First-principles data

Crystal & Symmetry & System & Theory & Remark & Computed band gap [eV] & experimental value \\
\hline
Ag$_3$Ru$_4$ & R-3m & - & r2SCAN & - & 0.0 & - \\
HfTiPd$_2$Ni$_2$Al$_2$ & Pmn2$_1$ & biaxially strained by -2% in the (001) plane & r2SCAN & - & 0.0 & - \\
KRb5Ag2Br4 & C2/m, no. 12 & -2.25% uniaxial strain parallel to [100] & HSE06 & - & 2.3 & - \\
MgMnSTe & P4/mmm & - & MS-B86bl & not the ground state & 0.0 & - \\
CrPt2 & Immm & on the lattice of NbPt2 & LDA & - & 0.0 & - \\
Mn$_2$GeI$_6$ & C2/m & - & r2SCAN & - & 2.0 & - \\
TaW$_6$Mo & P4/mmm & - & optB88-vdW+SOC & - & 0.0 & - \\
Mg$_2$RhAl & P6$_3$/mmc & - & TPSS & - & 0.0 & - \\
Ag2ZnSnSeTe3 & Cm & - & HSE06 & - & 0.3 & - \\
FeCo3Au3 & R3m & - & PBEsol+DMFT & - & 0.0 & - \\
TaNi$_3$Si$_5$ & Imm2 & - & MS-PBEl & - & 0.0 & - \\
orthorhombic strontium stannate & Pnma & shear strain of +5.4% between the [001] and [010] directions & HSE06 & - & 3.5 & unstrained SrSnO3 (perovskite, Pnma): optical gap 4.06 eV \\
Cu$_2$MnI$_4$ & Fmm2 & in the Cu$_2$CoI$_4$ lattice & r2SCAN & - & 1.9 & - \\
C$_5$N$_4$ & R3c & at 3 GPa & HSE06+D3 & - & 7.1 & - \\
SrCa3Cu4 & P3m1 & +2% uniaxial strain along [1-100], other dimensions held & HSEsol & - & 0.0 & - \\
Rb2PbCl4 & C2/m & - & WC & - & 3.2 & - \\
Hf$_2$Pt$_2$S$_3$Se$_5$ & P3m1 & at 8 GPa & WC & - & 0.0 & - \\
Zr$_5$W$_4$ & I4/mmm & in the Nb$_5$W$_4$ lattice & r2SCAN & - & 0.0 & - \\
Sc$_4$In$_3$N$_7$ & I4/mmm & at 12 GPa & HSE06 & - & 1.4 & - \\
alpha2-trititanium aluminide & - & biaxially strained by -1.2% in the (10-10) plane & PBEsol & - & 0.0 & unstrained Ti3Al (P63/mmc): band gap 0 eV (metallic, no gap) \\
ScTe & P63/mmc & -0.75% biaxial strain in the (10-10) plane & HISS & - & 0.0 & - \\
CH$_8$N$_4$O$_4$S & P-1 & at 1 GPa & DD-r²SCANH & - & 9.4 & - \\
Sn$_2$ZnCdTe$_4$ & P3m1 & biaxially strained by +1% in the (0001) plane & sX-LDA & - & 0.3 & - \\
Lu$_3$Cu$_3$SeS$_5$ & P31m & - & HSE06 & - & 2.5 & - \\
KSbSe$_2$ & P4/mbm & - & r2SCAN & - & 0.0 & - \\
CdH12TeO9 & R3 & at 1.5 GPa & DSH & - & 7.8 & - \\
CaAg2S2 & P-3m1 & at 10 GPa & HSE03 & - & 1.9 & - \\
β-tin selenide & - & at 0.5 GPa & HSE06 & - & 0.4 & SnSe (orthorhombic layered (GeS type), Pnma) at ambient pressure: band gap 0.8 eV (single crystal, 300 K, optical reflectance) \\
CaZrNb$_2$O$_8$ & I-4m2 & - & DD-r²SCANH & - & 5.7 & - \\
Au$_2$PdAg & Fm-3m & - & r²SCAN+SOC & - & 0.0 & - \\
Sc$_3$Al & Pm-3m & in the Sc$_3$Sn lattice & HSE06 & - & 0.0 & - \\
Sn$_2$Re$_2$S$_3$Te$_5$ & P3m1 & - & mBEEF & - & 0.0 & - \\